{"formula": "orthorhombic In2SnGeGa2Se6", "sg": "Amm2, orthorhombic", "xc": "PET-OMat-S (machine-learned potential)", "average volume per atom [A^3/atom]": 24.5}
{"formula": "tetragonal Ca2CoO3Br", "sg": "P4/nmm, tetragonal", "xc": "rVV10", "average volume per atom [A^3/atom]": 15.0}
{"formula": "tetragonal Am", "sg": "I4/mmm, tetragonal", "expt.": "Am (Fm-3m): volume = 29.30 Å³/atom (diffraction)", "xc": "PBEsol", "remark": "doubtful", "average volume per atom [A^3/atom]": 23.2}
{"formula": "tetragonal PbS", "sg": "I4/mmm, tetragonal", "expt.": "PbS (Fm-3m): volume = 26.06 Å³/atom (250 K, diffraction)", "xc": "r2SCAN+rVV10", "average volume per atom [A^3/atom]": 26.3}
{"formula": "rhombohedral ScHf2Ru9", "sg": "R-3m, rhombohedral", "xc": "MACE-MPA-0 (machine-learned potential)", "average volume per atom [A^3/atom]": 16.3}
{"formula": "monoclinic Pt3IrGe4", "sg": "C2/m, monoclinic", "xc": "HSE12s", "average volume per atom [A^3/atom]": 16.3}
{"formula": "tetragonal Ti3Cu5", "sg": "P4/mmm, tetragonal", "xc": "r2SCAN", "average volume per atom [A^3/atom]": 13.5}
{"formula": "NiGe", "sg": "P213", "expt.": "NiGe (Pnma): volume = 13.40 Å³/atom (diffraction)", "xc": "r2SCAN", "average volume per atom [A^3/atom]": 12.7}
{"formula": "V2GaC", "sg": "P63/mmc", "case": "-0.5% uniaxial strain along [1-100]", "xc": "r2SCAN+rVV10", "average volume per atom [A^3/atom]": 11.7}
{"formula": "monoclinic TiZr5C6", "sg": "C2/m, monoclinic", "xc": "r2SCAN", "average volume per atom [A^3/atom]": 12.6}
{"formula": "TiNb2WCo2", "sg": "I4mm", "case": "-1.5% biaxial strain in the (001) plane", "xc": "PBEsol", "average volume per atom [A^3/atom]": 14.2}
{"formula": "triclinic C6H6AlIO2", "sg": "P-1, triclinic", "xc": "r2SCAN+D3(BJ)", "average volume per atom [A^3/atom]": 12.1}
{"formula": "orthorhombic TaCoTe5", "sg": "Cmcm, orthorhombic", "xc": "r2SCAN+rVV10", "average volume per atom [A^3/atom]": 26.0}
{"formula": "MAX-phase Ti2GaC", "case": "uniaxially strained by -1.2% along [0001]", "xc": "r2SCAN", "average volume per atom [A^3/atom]": 13.5}
{"formula": "Y6AgIn5", "sg": "Cmmm", "case": "-0.8% uniaxial strain along [001]", "xc": "r2SCAN", "average volume per atom [A^3/atom]": 26.1}
{"formula": "rhombohedral ReMoS2Se2", "sg": "R3m, rhombohedral", "xc": "r2SCAN+D3(BJ)", "average volume per atom [A^3/atom]": 19.0}
{"formula": "4H-SnS2", "sg": "P6_3mc, hexagonal", "case": "uniaxially strained by +2% along [11-20]", "xc": "HSE06+D3", "average volume per atom [A^3/atom]": 23.6}
{"formula": "YIr2Zn3", "sg": "P6/mmm", "xc": "r2SCAN", "average volume per atom [A^3/atom]": 16.7}
{"formula": "Li4MgP2", "sg": "R-3m", "xc": "PBEsol", "average volume per atom [A^3/atom]": 18.7}
{"formula": "monoclinic C22H18B2", "sg": "P2_1/c, monoclinic", "case": "under an applied pressure of 4 GPa", "expt.": "C22H18B2 (P21/c) at ambient pressure: volume = 9.31 Å³/atom (108 K, diffraction)", "xc": "r2SCAN+D3(BJ)", "average volume per atom [A^3/atom]": 7.6}
{"formula": "Ca2SbH", "sg": "P4/nmm", "xc": "HSE06", "average volume per atom [A^3/atom]": 23.0}
{"formula": "tetragonal Rb2TiWN4", "sg": "I-4, tetragonal", "case": "(001)-plane biaxial strain: +1%", "xc": "r2SCAN", "average volume per atom [A^3/atom]": 18.8}
{"formula": "Ga4AlAs3Sb2", "sg": "Imm2", "case": "at 0.5 GPa", "xc": "HSE06", "average volume per atom [A^3/atom]": 25.0}
{"formula": "orthorhombic Au2Cu3", "sg": "Fdd2, orthorhombic", "xc": "SOGGA", "average volume per atom [A^3/atom]": 13.6}